First-principles data

## GaInSb$_2$ (P3m1)
revPBE results
remark: without LO-TO splitting
highest zone-center phonon: 196 cm⁻¹

## niobium disulfide, freestanding sheet, +1% biaxial strain in its plane
DFT (PBE) results
remark: without LO-TO splitting
highest zone-center phonon: 373 cm⁻¹

## CsLiPb2Cl6 (P4/mmm)
PET-OMat-S (machine-learned potential) results
remark: without LO-TO splitting
highest zone-center phonon: 249 cm⁻¹

## Bi$_3$InTe$_3$ (R3m)
GFN1-xTB (tight binding) results
remark: without LO-TO splitting
highest zone-center phonon: 162 cm⁻¹

## GeBi2Te4, sheet, +1% biaxial strain in its plane
DFT (PBEsol) results
remark: without LO-TO splitting
highest zone-center phonon: 175 cm⁻¹

## PbFCl-type BrFSr
DFT (PBE) results
remark: without LO-TO splitting
highest zone-center phonon: 277 cm⁻¹

## Al$_6$NbW (P4/mmm), at 16 GPa
PET-OMat-S (machine-learned potential) results
remark: without LO-TO splitting
highest zone-center phonon: 434 cm⁻¹

## Bi$_2$NiO$_6$Si (R3)
MACE-MPA-0 (machine-learned potential) results
remark: without LO-TO splitting
highest zone-center phonon: 710 cm⁻¹

## Cl$_2$MgNa$_4$Te$_2$ (I4/mmm), -2.25% uniaxial strain along [110]
DFT (PBE) results
remark: without LO-TO splitting
highest zone-center phonon: 281 cm⁻¹

## C$_7$Nb$_6$Ta (R$\bar{3}$m)
PET-MAD-S 1.6 (machine-learned potential) results
remark: without LO-TO splitting
highest zone-center phonon: 581 cm⁻¹

## GeN$_4$Sn$_2$ (I$\bar{4}$2d), at 16 GPa
PET-OMat-S (machine-learned potential) results
remark: without LO-TO splitting
highest zone-center phonon: 770 cm⁻¹

## PdFe (P4/mmm), on the lattice of NiFe
EAM (force field) results
remark: without LO-TO splitting
highest zone-center phonon: 343 cm⁻¹

## Mg4SnSiO8 (F-43m), +1.5% biaxial strain in the (001) plane
DFT (PBE) results
remark: without LO-TO splitting
highest zone-center phonon: 742 cm⁻¹

## indium monotelluride-II
PBEsol+D3 results
remark: without LO-TO splitting
highest zone-center phonon: 93 cm⁻¹

## Al$_2$BaHfO$_6$ (P4/mmm)
MACE-MPA-0 (machine-learned potential) results
remark: without LO-TO splitting
highest zone-center phonon: 842 cm⁻¹

## NaNdS$_2$ (R$\bar{3}$m), +1% biaxial strain in the (0001) plane
DFT (PBE) results
remark: without LO-TO splitting
highest zone-center phonon: 239 cm⁻¹

## bismuth tellurochloride (P6$_3$mc), +1.5% uniaxial strain along [0001]
r2SCAN+D3(BJ) results
remark: without LO-TO splitting
highest zone-center phonon: 196 cm⁻¹

## Al$_2$AsSb (R3m), +1.6% biaxial strain in the (0001) plane
DFT (PBE) results
remark: without LO-TO splitting
highest zone-center phonon: 341 cm⁻¹

## Br$_6$K$_5$Rb (C2/m)
MACE-MPA-0+D3(BJ) (machine-learned potential) results
remark: without LO-TO splitting
highest zone-center phonon: 141 cm⁻¹

## HfN$_2$Zr (P4/mmm)
DFT (PBEsol) results
remark: without LO-TO splitting
highest zone-center phonon: 526 cm⁻¹

## AsBiGaIn (R3m)
DFT (LDA) results
remark: without LO-TO splitting
highest zone-center phonon: 243 cm⁻¹

## NbRhCo2 (P4/mmm)
DFT (PBEsol) results
remark: without LO-TO splitting
highest zone-center phonon: 252 cm⁻¹

## CsCl-type cesium bromide, on the lattice of CsCl
PET-MAD-S 1.6 (machine-learned potential) results
remark: without LO-TO splitting
highest zone-center phonon: 97 cm⁻¹
experimental value: unstrained CsBr (Pm-3m): highest zone-centre phonon 76.39 cm⁻¹ (measured phonon dispersion)

## SnZrNb2S8 (P3m1)
PBE+D3(BJ) results
remark: without LO-TO splitting
highest zone-center phonon: 380 cm⁻¹

## C$_4$SiSn$_3$ (P$\bar{4}$3m), +1.5% biaxial strain in the (001) plane
DFT (PBEsol) results
remark: without LO-TO splitting
highest zone-center phonon: 675 cm⁻¹

## hafnium titanate (I$\bar{4}$m2), -1.6% biaxial strain in the (001) plane
DFT (PBEsol) results
remark: without LO-TO splitting
highest zone-center phonon: 716 cm⁻¹

## Ga$_2$Y (P6/mmm), +3% uniaxial strain along [0001], other dimensions held
DFT (PBEsol) results
remark: without LO-TO splitting
highest zone-center phonon: 274 cm⁻¹

## C$_6$Si$_5$Sn (P3m1)
MACE-MPA-0 (machine-learned potential) results
remark: without LO-TO splitting
highest zone-center phonon: 841 cm⁻¹

## MoO$_6$W (P4/nmm), +1% biaxial strain in the (110) plane, other dimensions held
DFT (PBEsol) results
remark: without LO-TO splitting
highest zone-center phonon: 1026 cm⁻¹

## CGe$_3$ (Pmn2$_1$)
GFN1-xTB (tight binding) results
remark: without LO-TO splitting
highest zone-center phonon: 506 cm⁻¹

## Ti2CrCN2 (P3m1)
MACE-MPA-0 (machine-learned potential) results
remark: without LO-TO splitting
highest zone-center phonon: 579 cm⁻¹

## CCa$_2$Na$_4$S$_2$ (P4/mmm)
PET-OMat-S (machine-learned potential) results
remark: without LO-TO splitting
highest zone-center phonon: 351 cm⁻¹